## Fe3Pd (P-6m2)
DFT-PBE results
c-axis unscreened plasma energy: 4.762 eV
⟨ρλ⟩ (orientational average): 8.145 10⁻¹⁶ Ω m²
in-plane ρ0 × λ (⊥ c): 7.078 10⁻¹⁶ Ω m²
product of resistivity and electron mean free path along the c direction: 11.66 10⁻¹⁶ Ω m²

## LiPdGa2 (Fm-3m), +1.6% biaxial strain in the (001) plane
PET-MAD-S 1.6 (machine-learned potential) results
remark: without LO-TO splitting
maximum zone-center phonon frequency (no LO-TO splitting): 362 1/cm

## RuCo2Ni (P4/mmm)
DFT-PBEsol results
remark: not the ground state
E_form: 0.12 eV/atom

## AlGa5As6 (Cm)
HSE03 results
computed bandgap energy: 1.03 eV

## tantala (Cmmm), initially P2/m
DFT (r2SCAN) results
remark: doubtful: it includes the strain energy of another functional's geometry
E_form: -3.07 eV/atom
measured: Ta2O5 (phase not stated): formation enthalpy -2090 kJ/mol, or -3.09 eV/atom (298 K)

## zinc silicon nitride (P3m1), pressure: 3 GPa
HSE06@PBE results
computed minimum direct band gap: 2.163 eV

## ScInSi2O7 (C2), +2% (001) biaxial strain
DFT-PBEsol results
strain energy per atom: 5.980 meV per atom
mean in-plane stress σ∥ (positive = tensile): 4.184 GPa

## In2AlN3 (P6_3mc)
DFT-PBE results
mean atomic volume: 14.4 Å³/atom

## LiPt3B (P6/mmm)
DFT (r2SCAN) results
density of electronic states g(E) within roughly 0.2 eV on either side of the Fermi level: 0.290 states/eV per atom

## cubic spinel zinc indate
MACE-MPA-0 (machine-learned potential) results
E_form: -1.67 eV/atom

## ordered ZrS0.5Se1.5, 2D sheet
GFN1-xTB (tight binding) results
orientationally averaged effective hole mass (harmonic average): 2.943 mₑ

## α-silicon nitride
DFT-PBE results
computed bandgap energy: 4.69 eV
measured: optical gap 5.6 eV (powder, diffuse reflectance edge)